First-principles data

Experiment gives unstrained Ba4Ta2O9 (P63/m) a = 6.189, c = 16.128 Å (diffraction).
Q: What does DFT-PBEsol give for Ba4Ta2O9 (P6_3/m) (-2.4% biaxial strain in the (0001) plane)?
A: The unit-cell parameter a is 5.902 angstrom, the c is 16.86 angstrom, the density is 6.891 g/cc, the ⟨d_NN⟩ is 2.137 angstrom, the smallest first-neighbour distance of barium is 2.596 angstrom and the distance from Ba to its farthest first-shell neighbor is 3.195 angstrom.

Experiment gives Ge3N4 (P63/m) a = 8.038, c = 3.074 Å (β). Experiment gives Ge3N4 (hexagonal) a density of 5.25 g/cm³ (powder, 298 K).
Task: estimate the DFT-PBEsol result for beta-Ge3N4 (P63/m).
Answer: unit-cell parameter a 8.057 angstrom, c 3.085 angstrom, density 5.246 g/cc, ⟨d_NN⟩ 1.837 angstrom, smallest first-neighbour distance of nitrogen 1.835 angstrom and distance from N to its farthest first-shell neighbor 1.850 angstrom

Task: estimate the DFT-PBEsol result for InAl3N4 (P3m1) (at 2 GPa).
Answer: unit-cell parameter a 3.195 angstrom, c 10.42 angstrom, density 4.537 g/cc, ⟨d_NN⟩ 1.908 angstrom, smallest first-neighbour distance of nitrogen 1.867 angstrom and distance from N to its farthest first-shell neighbor 2.175 angstrom

Q: What does PBE+D3(BJ) give for Sn3S5Se (Cm)?
A: The unit-cell parameter a is 13.34 angstrom, the cell parameter along the b axis is 3.699 angstrom, the c is 8.667 angstrom, the density is 4.760 g/cc, the ⟨d_NN⟩ is 2.593 angstrom and the interaxial angle β in the conventional cell is 103.8 °.